DFT-LDA run on AuCuSn2 (P-3m1), uniaxial [1-100] strain of +1.5% (remark: doubtful: the k-mesh, or the interpolation on it, may be too coarse) finished: density of states N(E) averaged over approximately EF ± 0.2 eV = 0.343 states/eV per atom, avg. Fermi velocity vF = 10.89 10⁵ m/s
MACE-MPA-0 (machine-learned potential) run on Ca2MgH4Bi2O10 (P-1) finished: compression modulus = 54 GPa
DFT (PBE) run on ScInN2 (Cm) finished: orientationally averaged effective hole mass (harmonic average) = 0.548 m₀
DFT (PBEsol) run on Be7HgSe6Te2 (Amm2) finished: formation enthalpy = -0.6 eV atom⁻¹
PET-MAD-S 1.6 (machine-learned potential) run on TiSi2O6 (C2), biaxially strained by +0.75% in the (001) plane (remark: without LO-TO splitting) finished: top zone-centre optical mode = 1061 1/cm
PBE0 run on TiO2 (P3_221), biaxially strained by +1.6% in the (0001) plane finished: theoretical Eg = 5.8 eV [lab value: unstrained TiO2 (phase not stated): band gap = 3.05 eV (at T above 800 K)]
DFT-LDA run on ordered MoS1.5Se0.5 (P2_1/m), biaxially strained by -2.4% in the (001) plane finished: ΔE vs. the undeformed cell = 18.98 meV atom⁻¹, half-trace of the in-plane stress tensor (compression negative) = -7.435 GPa
CHGNet 0.3.0+D3(BJ) (machine-learned potential) run on CaAl2HfO6 (R32), at 5 GPa finished: average volume per atom = 10 A^3/atom
r2SCAN meta-GGA run on CrTe2, ultrathin sheet, uniaxial ε = -0.8% along the shortest lattice translation finished: magnetic moment per atom = 0.8 μ_B/atom
r2SCAN meta-GGA run on fcc Cd finished: average volume per atom = 22 A^3/atom [lab value: Cd (P63/mmc): volume = 21.59 Å³/atom (diffraction)]
DFT (PBEsol) run on HfZr2NbO8 (Pmm2), uniaxial [100] strain of -3% finished: cell parameter a = 3.455 Å, cell parameter along the b axis = 3.623 Å, c-axis length = 10.26 Å, crystal density = 7.527 g cm⁻³, avg. NN distance rNN = 2.046 Å, shortest Hf–neighbor distance in the first coordination shell = 2.035 Å
DFT (PBE) run on ordered CrW0.5Mo0.5N2 (P3m1), biaxially strained by -2% in the (0001) plane finished: (0001) out-of-plane strain = 0.988 %
optB88-vdW run on WZrSe4 (P-6m2) finished: formation enthalpy = -0.8 eV atom⁻¹
DFT (PBEsol) run on LaYIn2O6 (P3m1) finished: crystal density = 6.866 g cm⁻³, avg. NN distance rNN = 2.263 Å, cell parameter a = 3.651 Å, c-axis length = 11.59 Å, avg. NN distance at the In site (4 neighbors) = 2.201 Å
DFT-LDA run on Sr2NbWO6 (P4/m), external pressure of 4 GPa finished: average volume per atom = 12 A^3/atom
PBE+U run on Cd3Be2S5 (R3m) finished: average electron effective mass = 0.20 m₀
r2SCAN meta-GGA run on Hf2VN3 (Immm), ferromagnetic (remark: doubtful: it includes the strain energy of another functional's geometry) finished: formation enthalpy = -1.7 eV atom⁻¹
DFT (PBE) run on Sc3InN4 (C2/m) finished: cell parameter a = 10.66 Å, cell parameter along the b axis = 3.234 Å, c-axis length = 5.583 Å, crystal density = 5.352 g cm⁻³, avg. NN distance rNN = 2.239 Å, β angle of the conventional unit cell = 99.74 °
rev-vdW-DF2 run on ordered Hf0.5Zr0.5Se2 (I-4m2) finished: average volume per atom = 26 A^3/atom
DFT (PBE) run on GaAl2AsSb2 (P3m1) finished: lowest q = 0 optical phonon frequency ν_opt (minus sign if imaginary) = 44.21 1/cm
DFT (PBEsol) run on MoCSi (I4mm) finished: density of states N(E) averaged over approximately EF ± 0.2 eV = 0.403 states/eV per atom, avg. Fermi velocity vF = 4.799 10⁵ m/s
DFT (PBEsol) run on Na3AlP2 (C2/c), -4.5% biaxial strain in the (001) plane (remark: doubtful: it relaxed to a cell whose proportions differ from the given one's by over 8%) finished: average volume per atom = 21 A^3/atom [lab value: unstrained Na3AlP2 (Ibam): volume = 22.63 Å³/atom (diffraction)]
HSE06@PBE run on Sb2O5 (P2_1/c), external pressure of 5 GPa finished: theoretical direct band gap = 2.128 eV
SevenNet-l3i5 (machine-learned potential) run on TiW2B6 (R-3m) finished: lowest q = 0 optical phonon frequency ν_opt (minus sign if imaginary) = 64.03 1/cm
MEAM (force field) run on L12 TiPt3, biaxially strained by +0.5% in the (110) plane finished: average volume per atom = 15 A^3/atom [lab value: unstrained TiPt3 (Pm-3m): volume = 14.80 Å³/atom (diffraction)]
DFT (PBEsol) run on tetragonal BaTiO3 finished: cell parameter a = 3.959 Å, c-axis length = 4.037 Å, crystal density = 6.119 g cm⁻³, avg. NN distance rNN = 2.089 Å, shortest O–neighbor distance in the first coordination shell = 1.850 Å, largest O–ligand distance in the first coordination shell = 1.984 Å [lab value: a = 4.01 Å, density = 5.9 g/cm³ (single crystal, given as specific gravity)]
DFT (PBE) run on RuSi2 (Fm-3m) finished: crystal density = 5.711 g cm⁻³, avg. NN distance rNN = 2.458 Å, cell parameter a = 5.676 Å, avg. NN distance at the Ru site (8 neighbors) = 2.458 Å
DFT (PBEsol) run on BaTiPCl (R3m) finished: formation enthalpy = -1.2 eV atom⁻¹
PBE+D3(BJ) run on S (Pbam) (remark: doubtful) finished: cell parameter a = 4.275 Å, cell parameter along the b axis = 7.642 Å
DFT (PBEsol) run on ordered Mg0.5Zn0.5O (P3m1), uniaxial [0001] strain of +0.75% finished: average electron effective mass = 0.26 m₀
PBE+D3 run on LuSi2 (P6/mmm) finished: average volume per atom = 18 A^3/atom [lab value: volume = 16.31 Å³/atom (diffraction)]
PET-OMAD-S (machine-learned potential) run on Cs2CuAlI6 (P4/mmm) finished: compression modulus = 23 GPa